[DFT (PBE)] In6Pd2PtRh2 (P4/mmm): bulk modulus = 117 GPa
[DFT (r2SCAN)] Ti2NbO3 (P-62m): mean voltage with Li down to 0.05 V = 0.45 V, capacity for Li down to 0.05 V = 529 mAh/g, change of volume with Li down to 0.05 V = 71 %
[DFT (r2SCAN)] PbPdTh (F-43m): formation energy = -0.82 eV/atom
[DFT (r2SCAN)] CuSe2Y (P3m1): formation energy = -1.42 eV/atom
[DFT (r2SCAN)] FeSiTh (I41md): largest atomic moment = 2.33 μB, magnetisation = 0.00 T, size of the spin polarisation at Fermi level = 0.0 %, lead of parallel spins over the best other order = -46.6 meV per magnetic atom
[DFT (r2SCAN)] Lu3Y(BO3)4 (R3m): formation energy = -3.11 eV/atom
[DFT (r2SCAN)] Li2Pd2Sn (P-3m1): volume = 18.3 Å³/atom
[DFT (r2SCAN)] tribarium tungstate (R-3): theoretical band gap = 3.29 eV
[DFT (r2SCAN)] GdBeGa (P-6m2): volume = 18.8 Å³/atom
[r²SCAN+rVV10] FeOCl·2H2O (Cmc21): formation energy = -1.16 eV/atom
[r²SCAN+U fit to orders, mean field] double perovskite Ba2CoMoO6, transition: Néel: mean-field Néel temperature by the fit to orders = 35 K
[DFT (r2SCAN)] CrV (Cmmm): shear modulus = 53 GPa, Young's modulus = 137 GPa
[DFT (PBE)] NiPSi (P213): net magnetic moment = 0.00 μB/atom
[DFT (r2SCAN)] copper silver sulfide (Pnma): net magnetic moment = 0.00 μB/atom
[PBEsol+DMFT at 1200 K] lithium cobalt orthosilicate (I-4), double counting: following, kelvin: 1200: magnetic ions' share of the states at the poorer edge of the gap by DMFT, taken as 0 if there is no gap or a wide band sets it = 86 %
[DFT (r2SCAN)] CHf3Pt3V2 (P63/mcm): net magnetic moment = 0.00 μB/atom
[DFT (PBE)] Co5Zr (F-43m): density = 8.43 g/cm³, energy above competing phases = 38 meV/atom, cohesive energy = 5.37 eV/atom, states at Fermi level = 0.95 per eV per atom
[DFT (r2SCAN)] Ba3NiCmO6 (R-3c): volume = 16.1 Å³/atom
[hybrid DFT (HSE06)] LiScO2 (I41/amd): theoretical band gap = 5.76 eV
[r²SCAN+D3] AsCsF7Sb (P21): density = 4.06 g/cm³, energy above competing phases = 28 meV/atom
[DFT (r2SCAN)] AgAuRb2Te2 (P2/m): net magnetic moment = 0.00 μB/atom
[DFT (r2SCAN)] AuCs2Sn (I-42m), ISPIN = 1: theoretical band gap = 0.84 eV
[r²SCAN+U] rubidium niobate (R3m): volume = 13.7 Å³/atom; vs experiment: RbNbO3 (P-1): volume 17.27 Å³/atom (diffraction)
[r²SCAN+rVV10] As2Cu5GaMn2 (I4/mmm): largest atomic moment = 3.83 μB, magnetisation = 0.00 T, size of the spin polarisation at Fermi level = 0.0 %, lead of parallel spins over the best other order = -131 meV per magnetic atom
[r²SCAN linear response] Fe2HgSe4 (I-4), transition: Curie: mean-field Curie temperature by linear response = 1266 K, Curie-Weiss temperature by linear response = -1246 K, magnon bandwidth by linear response = 170 meV
[DFT (PBE)] Ti2C (Fd-3m): net magnetic moment = 0.00 μB/atom
[PBEsol+U+V] hexagonal perovskite barium nickel trioxide, element: Ni: mean U by linear response = 9.61 eV, mean V to the ligands by linear response = 1.26 eV, d share of the valence-band top by PBEsol+U+V = 1 %
[DFT (r2SCAN)] Cs2Na3O4Tl (Ibam): formation energy = -1.26 eV/atom
[DFT (r2SCAN)] BaN4Ta2 (Cmcm): density = 9.88 g/cm³, cohesive energy = 6.47 eV/atom
[r²SCAN+rVV10] Ni2O6SbSc (R3): formation energy = -2.06 eV/atom
[r²SCANh] LiO4RbW (F-43m): theoretical least direct gap = 5.54 eV, density = 3.84 g/cm³, energy above competing phases = 37 meV/atom
[optB86b-vdW] F4LiTl (I41/a): net magnetic moment = 0.00 μB/atom